NdPb2VO6 (C2/c) | PBE+U | volume: 15 Å³ per atom
HgCuAg (Imma) | PBEsol | volume: 17 Å³ per atom
WTi3Si2Ge2 (Pm), -3.6% biaxial strain in the (001) plane | PET-OMat-S (machine-learned potential) | volume: 15 Å³ per atom
Sn2Cu2AgNi3 (Cmmm), (100) in-plane biaxial strain of -0.8% | PET-OMat-S (machine-learned potential) | volume: 14 Å³ per atom
InSb | PBE+D4 | volume: 35 Å³ per atom; vs experiment: volume 33.85 Å³/atom (diffraction)
Co5Pd (P-6m2) | PET-OMat-S (machine-learned potential) | volume: 12 Å³ per atom
SnSi4C5 (I-4) | PBEsol | volume: 11 Å³ per atom
SnCdAgMg (F-43m) | revPBE+D3(BJ) | volume: 21 Å³ per atom
Mo2S3Se (R3m) | PBE+D3(BJ) | volume: 18 Å³ per atom
Cd3HgS3Se (P3m1) | PBEsol | volume: 26 Å³ per atom
SnGe2SiO8 (Cmmm) | r²SCAN | volume: 10 Å³ per atom
ZrTiSe4 (P-6m2) | PBE+D3(BJ) | volume: 23 Å³ per atom; vs experiment: ZrTiSe4 (P2/m): volume 23.13 Å³/atom (diffraction)
Al2ScLaO6 (Imm2), under uniaxial strain of +1% in the [001] direction | r²SCAN | volume: 10 Å³ per atom
fluorite-type ScH2 (Fm-3m) | PBEsol | volume: 9 Å³ per atom; vs experiment: volume 9.12 Å³/atom (diffraction)
YBi2O4Cl (P4/mmm) | MACE-MPA-0 (machine-learned potential) | volume: 17 Å³ per atom; vs experiment: volume 16.46 Å³/atom (diffraction)
HfNb2TiO8 (Cmm2), +3% biaxial strain in the (010) plane | MACE-MPA-0 (machine-learned potential) | volume: 13 Å³ per atom